| Compound | Space group | System | Theory | Remark | Result | expt. |
|---|---|---|---|---|---|---|
| In<sub>3</sub>Hg<sub>5</sub>O<sub>4</sub> | Cm, monoclinic | - | DFT-PBEsol | - | calculated band gap E<sub>g</sub> 0.00 eV | - |
| TiHI | P6<sub>3</sub>/mmc, hexagonal | - | DFT (LDA) | doubtful | volume per atom 21.5 Å3/atom | - |
| Pb2TiSnO6 | R3m | - | DFT-PBEsol | - | volume per atom 12.9 Å3/atom | - |
| CaPbZr<sub>2</sub>O<sub>6</sub> | Pmm2, orthorhombic | - | DFT-PBEsol | doubtful | harmonic average of the effective mass of holes over crystal directions 2.304 m0 | - |
| Hf3N2O3 | Cmcm | - | DFT (r2SCAN) | - | calculated band gap E<sub>g</sub> 3.79 eV | - |
| cotunnite-type BaBr<sub>2</sub> | - | - | DFT-PBE | - | volume per atom 36.3 Å3/atom | volume = 33.90 Å³/atom (diffraction) |
| V2TaTiC4 | P2/c | +1.5% biaxial strain in the (100) plane, other dimensions held | PET-OMAD-S (machine-learned potential) | - | total energy per atom referenced to zero strain 8.421 meV atom⁻¹; average in-plane stress (tensile positive) 9.225 GPa | - |
| ordered InSb<sub>0.25</sub>P<sub>0.75</sub> | P-43m, cubic | - | DFT-PBE | - | bulk modulus B 52 GPa | - |
| 2H-SiC | P6<sub>3</sub>mc, hexagonal | wurtzite starting geometry | DFT-PBEsol | - | volume per atom 10.4 Å3/atom | volume = 10.34 Å³/atom (diffraction) |
| Zn<sub>2</sub>HfSnN<sub>4</sub> | Pc, monoclinic | +1.5% strain applied along the [010] axis | HSEsol | doubtful: it includes the strain energy of another functional's geometry | total energy per atom referenced to zero strain 4.519 meV atom⁻¹ | - |
| ordered ZnS<sub>0.5</sub>Te<sub>0.5</sub> | P3m1, trigonal | P3m1-ordered, unlike-pair fraction 38% | PET-MAD-S 1.6 (machine-learned potential) | - | volume per atom 23.9 Å3/atom | - |
| ordered Ti<sub>0.2</sub>Zr<sub>0.8</sub>O<sub>2</sub> | I4/mmm, tetragonal | - | DFT-PBEsol | - | formation enthalpy -3.38 eV atom⁻¹ | - |